Computed values

Crystal & Symmetry & Case & Method & Remark & Result & experiment \\
\hline
intermetallic CrRh$_{2}$Ni$_{9}$ & P4/mmm & - & GGA-PBEsol & - & net magnetic moment μ 0.3 μB per atom & - \\
intermetallic ScTi$_{2}$Cr$_{3}$ & P4/mmm & +3.6% (001) biaxial strain, out-of-plane dimension fixed & SevenNet-l3i5 (machine-learned potential) & - & strain energy E$_{s}$ 34.86 meV atom⁻¹; avg. in-plane stress (+ = tension) 9.314 GPa & - \\
GeHf$_{3}$O & Cmcm & +1.2% axial strain in the [100] direction & r2SCAN meta-GGA & - & largest Ge–ligand distance in the first coordination shell 2.806 Å; mean strain normal to the load axis -0.396 % & - \\
C$_{8}$H$_{8}$OS$_{2}$ & P-1 & +1% (001) biaxial strain & rVV10 & doubtful & CBM effective mass 4.24 m_e & - \\
ferroelectric orthorhombic O$_{2}$Zr & - & - & DFT-LDA & - & atomic volume 11 A^3/atom & volume = 11.28 Å³/atom (diffraction) \\
tantalum niobium nickel silicide TaNbNi$_{2}$Si$_{2}$ & Pmn2$_{1}$ & - & GGA-PBEsol & - & DOS near E$_{F}$ (about ±0.4 eV) 0.586 states/eV per atom & - \\
BaGeIrO$_{6}$ & P312 & +2% (0001) biaxial strain, out-of-plane dimension fixed & rSCAN & - & net magnetic moment μ 0.3 μB per atom & - \\
Al$_{8}$AsN$_{4}$P$_{2}$Sb & Cm & - & r2SCAN meta-GGA & - & DOS near E$_{F}$ (about ±0.4 eV) 0.157 states/eV per atom & - \\
PtZn7 & Fm-3m & +1% biaxial strain in the (110) plane & WC & doubtful: the k-mesh, or the interpolation on it, may be too coarse & strain energy E$_{s}$ 1.237 meV atom⁻¹; avg. in-plane stress (+ = tension) 1.593 GPa & - \\
intermetallic Ta$_{12}$SnRh$_{3}$ & Fm-3 & - & GGA-PBEsol & - & calculated VBM–CBM gap 0.0 eV & - \\
magnesium molybdenum oxide Mg$_{2}$MoO$_{5}$ & C2 & - & CHGNet 0.3.0 (machine-learned potential) & - & shear modulus (VRH average) 38.21 GPa; isotropic Young's modulus in the Voigt–Reuss–Hill (VRH) scheme 98.61 GPa; ν$_{VRH}$ 0.290; longitudinal wave velocity of the polycrystalline aggregate 5.881 km/s; transverse sound velocity v$_{t}$ of the polycrystalline aggregate 3.196 km/s; θ$_{D}$^el 457.9 K & - \\
FHMnO & Cmc2$_{1}$ & - & GGA-PBEsol & - & max. atomic spin moment m$_{s}$ 4.458 μB & - \\
nine-layer rhombohedral BaO$_{3}$Ru & - & - & TASK & - & DOS near E$_{F}$ (about ±0.4 eV) 0.569 states/eV per atom & - \\
potassium rhodium selenide KRhSe$_{2}$ & R-3m & +1% axial strain in the [0001] direction & MVS & - & harmonic mean of the directional hole effective masses 1.308 m_e & - \\
Mg$_{4}$Pb$_{2}$SSe$_{5}$ & P3m1 & lattice fixed to that of Pb$_{2}$Cd$_{4}$SSe$_{5}$ & HSE06 hybrid DFT & - & calculated E$_{g}$^dir 1.950 eV & - \\
SrPb2Te3 & P-3m1 & - & MS2 & - & CBM effective mass 0.19 m_e & - \\
hafnium zirconium selenide HfZr$_{5}$Se$_{6}$ & P-62m & - & HSE06 hybrid DFT & - & atomic volume 22 A^3/atom & - \\
As$_{3}$Cs$_{4}$In$_{4}$P & P1 & - & r2SCAN+SOC & doubtful & harmonic mean of the directional hole effective masses 1.486 m_e & - \\
AlLaOSi & P6$_{3}$mc & under 7.5 GPa pressure & HSE06 hybrid DFT & - & atomic volume 18 A^3/atom & - \\
Ge$_{6}$SSe$_{3}$Te$_{2}$ & P3m1 & - & HSE06 hybrid DFT & - & heat of formation -0.1 eV/atom & - \\
S$_{5}$SnTe$_{3}$V$_{3}$ & P3m1 & - & rev-vdW-DF2 & - & DOS near E$_{F}$ (about ±0.4 eV) 0.610 states/eV per atom; spin polarisation near the Fermi level -17.49 %; max. atomic spin moment m$_{s}$ 0.711 μB & - \\
CaF2 & Pnma & - & r2SCAN meta-GGA & - & CBM effective mass 0.58 m_e & - \\
titanium sulfide TiS$_{2}$ & P6$_{3}$/mmc & - & r2SCAN+D3(BJ) & - & atomic volume 19 A^3/atom & TiS2 (C2/m): volume = 39.12 Å³/atom (diffraction) \\
intermetallic Sr$_{4}$In$_{3}$Al & Pmm2 & +2.4% [100]/[001] shear strain & SCAN & - & DOS near E$_{F}$ (about ±0.2 eV) 0.548 states/eV per atom & - \\
intermetallic PtPdIn$_{4}$ & P4/mmm & lattice fixed to that of PtPdSn$_{4}$ & r2SCAN meta-GGA & - & DOS near E$_{F}$ (about ±0.2 eV) 0.395 states/eV per atom & - \\
Ge$_{2}$HfO$_{8}$Zr & P-42m & - & r2SCAN meta-GGA & - & unit-cell edge length a 4.841 Å; c 5.415 Å; ρ$_{calc}$ 7.106 g/cm3; mean nearest-neighbour distance 1.934 Å & - \\
intermetallic Ta$_{3}$NbRu$_{4}$ & I4/mmm & -1.6% axial strain in the [110] direction & r2SCAN meta-GGA & - & mean strain normal to the load axis 0.445 % & - \\
CdSiAs2 & Amm2 & - & r2SCAN meta-GGA & doubtful: it includes the strain energy of another functional's geometry & relative energy E$_{rel}$ (reference: I-42d ordering) 148.0 meV atom⁻¹ & - \\
zirconium ruthenium silicide ZrRuSi & Pnma & - & r2SCAN+SOC & - & DOS near E$_{F}$ (about ±0.4 eV) 0.435 states/eV per atom & - \\
intermetallic W$_{11}$Ru & Immm & - & r2SCAN meta-GGA & - & atomic volume 16 A^3/atom & - \\
HfSe$_{4}$Te & C2/m & - & rev-vdW-DF2 & - & harmonic mean of the directional hole effective masses 0.147 m_e; shear modulus (VRH average) 21.33 GPa; isotropic Young's modulus in the Voigt–Reuss–Hill (VRH) scheme 52.23 GPa; ν$_{VRH}$ 0.225 & - \\
ReSSe & Cm & - & r2SCAN+D3(BJ) & - & heat of formation -0.4 eV/atom & - \\